SevenNet-l3i5 (machine-learned potential) gives Cs2RuBr6 (Fm-3m) an atomic volume of 37.0 Å3/atom. GGA-PBEsol gives CoPd2Al3 (#123) an atomic volume of 13.2 Å3/atom. MACE-MPA-0+D3(BJ) (machine-learned potential) predicts that rock-salt MgSe (Fm-3m) has an atomic volume of 19.9 Å3/atom. GGA-PBEsol predicts that Sr2NiO3 (#71) has an atomic volume of 13.8 Å3/atom. HSE06 hybrid DFT predicts that ordered Cd0.4Zn0.6O (#8) has an atomic volume of 13.5 Å3/atom. DFT-LDA gives MoIr2Al (#123) an atomic volume of 13.7 Å3/atom. DFT-LDA gives GeTe2 (germanium ditelluride) (#164) an atomic volume of 26.6 Å3/atom. r2SCAN meta-GGA predicts that ordered Cd0.25Hg0.75Te (#38) has an atomic volume of 35.5 Å3/atom. r2SCAN meta-GGA predicts that InAgCu2Sn8 (#139) has an atomic volume of 25.1 Å3/atom. HSE06 hybrid DFT gives C11b Cr2Al (I4/mmm) (+1.6% biaxial strain in the (110) plane) an atomic volume of 12.5 Å3/atom. SevenNet-0 (machine-learned potential) predicts that LaN2 (#15) has an atomic volume of 14.7 Å3/atom. HSE06 hybrid DFT predicts that Mg4ZnAl (I422) has an atomic volume of 20.7 Å3/atom. r2SCAN+SOC predicts that In3BAs4 (#25) has an atomic volume of 24.2 Å3/atom. r2SCAN meta-GGA gives Pb4SiGe3 (Pmm2) an atomic volume of 30.3 Å3/atom. r2SCAN meta-GGA predicts that MgCd2Ir9 (#44) has an atomic volume of 14.9 Å3/atom. DFT-LDA predicts that SrCu2 (Fd-3m) has an atomic volume of 17.7 Å3/atom. DFT-LDA gives Ca5MgGe2O2 (#44) an atomic volume of 19.1 Å3/atom. GGA-PBEsol predicts that Cu2O (Pn-3m) (+1% biaxial strain in the (110) plane) has an atomic volume of 12.6 Å3/atom. Experiment gives unstrained Cu2O (Pn-3m) a volume of 12.96 Å³/atom (diffraction). DFT-LDA predicts that Ca2HgO2Cl2 (#12) has an atomic volume of 19.1 Å3/atom. MACE-MPA-0 (machine-learned potential) predicts that TaVIn (#74) has an atomic volume of 17.6 Å3/atom. SCAN gives Zr6N (#162) an atomic volume of 20.6 Å3/atom. DFT-LDA gives ordered GaSb0.5As0.5 (#8) an atomic volume of 24.9 Å3/atom. AM05 gives InAl2NP2 (#44) an atomic volume of 18.4 Å3/atom. GGA-PBEsol gives ZrTiN2O (C2/m) an atomic volume of 12.0 Å3/atom. DFT-LDA gives Ga7P5As2 (R3m) an atomic volume of 20.4 Å3/atom. rigid-ion Morse (force field) predicts that MgZn2O3 (#186) has an atomic volume of 11.8 Å3/atom. MS1 predicts that LiHSe (Cc) (-1.6% uniaxial strain along [001]) has an atomic volume of 18.3 Å3/atom. r2SCAN+rVV10 gives Sn5S4Te (R-3m) an atomic volume of 25.5 Å3/atom. GGA-PBEsol gives Hf3Zn2Ga (#164) an atomic volume of 17.5 Å3/atom. r2SCAN meta-GGA gives Cu3TaS2Te2 (#35) (P = 4 GPa) an atomic volume of 21.6 Å3/atom. HSE06 hybrid DFT gives CuIn (#194) (-1.5% uniaxial strain parallel to [1-100]) (remark: doubtful: the k-mesh, or the interpolation on it, may be too coarse) an atomic volume of 19.0 Å3/atom. SevenNet-l3i5 (machine-learned potential) gives LaSCl (Pnma) an atomic volume of 24.2 Å3/atom. Experiment gives LaSCl (Pbcm) a volume of 28.01 Å³/atom (diffraction).